{"compound": "t-zirconia", "system": "(001) in-plane biaxial strain of +3%", "experimental value": "unstrained ZrO2 (P42/nmc): a = 3.596, c = 5.177 Å (diffraction); unstrained ZrO2 (tetragonal, P42/nmc): density 6.16 g/cm³", "method": "DFT (PBEsol)", "lattice constant a [angstrom]": 3.694, "lattice parameter c [angstrom]": 5.121, "density ρ [g/cm^3]": 5.854, "mean nearest-neighbour distance [angstrom]": 2.104, "shortest O nearest-neighbour distance [angstrom]": 2.104, "largest O–ligand distance in the first coordination shell [angstrom]": 2.104}
{"compound": "α-sodium cobalt oxide", "experimental value": "a = 2.886, c = 15.587 Å (O3-type layered, 300 K, hexagonal setting, synchrotron powder XRD)", "method": "DFT (PBEsol)", "lattice constant a [angstrom]": 2.888, "lattice parameter c [angstrom]": 15.43, "density ρ [g/cm^3]": 5.092, "mean nearest-neighbour distance [angstrom]": 2.023}
{"compound": "TiW3", "space_group": "P4/mmm, #123", "method": "DFT (PBEsol)", "lattice constant a [angstrom]": 3.132, "lattice parameter c [angstrom]": 6.340, "density ρ [g/cm^3]": 16.01, "mean nearest-neighbour distance [angstrom]": 2.718}
{"compound": "Ge5Si", "space_group": "I-4m2, #119", "method": "DFT (PBEsol)", "lattice constant a [angstrom]": 3.979, "lattice parameter c [angstrom]": 16.87, "density ρ [g/cm^3]": 4.863, "mean nearest-neighbour distance [angstrom]": 2.429}
{"compound": "MgBe2N2", "space_group": "P-3m1, #164", "experimental value": "a = 2.955, c = 5.088 Å (diffraction)", "method": "DFT (PBEsol)", "lattice constant a [angstrom]": 2.949, "lattice parameter c [angstrom]": 5.081, "density ρ [g/cm^3]": 3.052, "mean nearest-neighbour distance [angstrom]": 1.857, "shortest Be nearest-neighbour distance [angstrom]": 1.769, "largest Be–ligand distance in the first coordination shell [angstrom]": 1.791}
{"compound": "wurtzite ZnO", "space_group": "P63mc", "system": "at 4 GPa", "experimental value": "ZnO (hexagonal, P63mc) at ambient pressure: density 5.7 g/cm³ (293 K); ZnO (wurtzite, P63mc) at ambient pressure: a = 3.25, c = 5.213 Å (298 K)", "method": "DFT (PBEsol)", "lattice constant a [angstrom]": 3.204, "lattice parameter c [angstrom]": 5.171, "density ρ [g/cm^3]": 5.879, "mean nearest-neighbour distance [angstrom]": 1.953, "shortest Zn nearest-neighbour distance [angstrom]": 1.953, "largest Zn–ligand distance in the first coordination shell [angstrom]": 1.960}
{"compound": "Cs2AgBiBr6", "space_group": "Fm-3m", "experimental value": "a = 11.278 Å (cubic double perovskite, 300 K, neutron powder diffraction)", "method": "r2SCAN meta-GGA", "lattice constant a [angstrom]": 11.34, "density ρ [g/cm^3]": 4.836, "mean nearest-neighbour distance [angstrom]": 3.057, "shortest Br nearest-neighbour distance [angstrom]": 2.813, "largest Br–ligand distance in the first coordination shell [angstrom]": 2.857}
{"compound": "WMoN", "space_group": "I41md", "method": "DFT (PBEsol)", "lattice constant a [angstrom]": 4.233, "lattice parameter c [angstrom]": 7.917, "density ρ [g/cm^3]": 13.76, "mean nearest-neighbour distance [angstrom]": 2.085}
{"compound": "calcite CaCO3", "space_group": "R-3c", "system": "at 10 GPa", "experimental value": "CaCO3 (calcite, R-3c) at ambient pressure: a = 4.99, c = 17.1 Å, density 2.712 g/cm³ (298 K)", "method": "r2SCAN meta-GGA", "lattice constant a [angstrom]": 4.956, "lattice parameter c [angstrom]": 15.72, "density ρ [g/cm^3]": 2.982, "mean nearest-neighbour distance [angstrom]": 1.482, "shortest Ca nearest-neighbour distance [angstrom]": 2.278, "largest Ca–ligand distance in the first coordination shell [angstrom]": 2.278}
{"compound": "hcp Re", "space_group": "P63/mmc", "experimental value": "a = 2.76, c = 4.46 Å (hexagonal), density 21.02 g/cm³ (at STP)", "method": "DFT (PBEsol)", "lattice constant a [angstrom]": 2.751, "lattice parameter c [angstrom]": 4.443, "density ρ [g/cm^3]": 21.24, "mean nearest-neighbour distance [angstrom]": 2.731, "shortest Re nearest-neighbour distance [angstrom]": 2.731, "largest Re–ligand distance in the first coordination shell [angstrom]": 2.751}
{"compound": "bcc lithium", "experimental value": "a = 3.51 Å (bcc, higher-temperature allotrope), density 0.53 g/cm³", "method": "DFT (PBEsol)", "lattice constant a [angstrom]": 3.435, "density ρ [g/cm^3]": 0.569, "mean nearest-neighbour distance [angstrom]": 2.974, "mean nearest-neighbour (NN) distance of lithium for a coordination number of 8 [angstrom]": 2.974}
{"compound": "cubic perovskite cesium cadmium chloride", "system": "under 1 GPa", "experimental value": "CsCdCl3 (P63/mmc) at ambient pressure: density 3.96 g/cm³ (single crystal, measured density); CsCdCl3 (Pm-3m) at ambient pressure: a = 5.2 Å (diffraction)", "method": "r2SCAN meta-GGA", "lattice constant a [angstrom]": 5.214, "density ρ [g/cm^3]": 4.119, "mean nearest-neighbour distance [angstrom]": 2.823, "shortest Cl nearest-neighbour distance [angstrom]": 2.607, "largest Cl–ligand distance in the first coordination shell [angstrom]": 2.607, "ΔV/V [%]": -2.560}
{"compound": "HgTe", "space_group": "F-43m", "system": "at 8 GPa", "experimental value": "HgTe (coloradoite, F-43m) at ambient pressure: density 8.0855 g/cm³ (X-ray); HgTe (coloradoite, cubic, F-43m) at ambient pressure: a = 6.46 Å", "method": "r2SCAN meta-GGA", "lattice constant a [angstrom]": 6.278, "density ρ [g/cm^3]": 8.810, "mean nearest-neighbour distance [angstrom]": 2.718, "shortest Hg nearest-neighbour distance [angstrom]": 2.718, "largest Hg–ligand distance in the first coordination shell [angstrom]": 2.718, "ΔV/V [%]": -13.06}
{"compound": "zinc-blende indium antimonide", "experimental value": "a = 6.46 Å (zincblende, single crystal, 300 K), density 5.76 g/cm³ (solid at its melting point)", "method": "DFT (PBEsol)", "lattice constant a [angstrom]": 6.522, "density ρ [g/cm^3]": 5.665, "mean nearest-neighbour distance [angstrom]": 2.824, "mean nearest-neighbour (NN) distance of antimony for a coordination number of 4 [angstrom]": 2.824}
{"compound": "cubic cadmium telluride", "system": "under 4 GPa", "experimental value": "CdTe (cubic, F-43m) at ambient pressure: density 5.85 g/cm³; CdTe (sphalerite, F-43m) at ambient pressure: a = 6.477 Å (298 K)", "method": "DFT (PBEsol)", "lattice constant a [angstrom]": 6.322, "density ρ [g/cm^3]": 6.309, "mean nearest-neighbour distance [angstrom]": 2.737, "shortest Cd nearest-neighbour distance [angstrom]": 2.737, "largest Cd–ligand distance in the first coordination shell [angstrom]": 2.737, "ΔV/V [%]": -7.671}
{"compound": "wurtzite aluminum nitride", "space_group": "P6_3mc, #186", "experimental value": "a = 3.112, c = 4.982 Å (300 K), density 3.28 g/cm³ (hexagonal)", "method": "DFT (PBEsol)", "lattice constant a [angstrom]": 3.115, "lattice parameter c [angstrom]": 4.989, "density ρ [g/cm^3]": 3.248, "mean nearest-neighbour distance [angstrom]": 1.893, "shortest Al nearest-neighbour distance [angstrom]": 1.893, "largest Al–ligand distance in the first coordination shell [angstrom]": 1.905}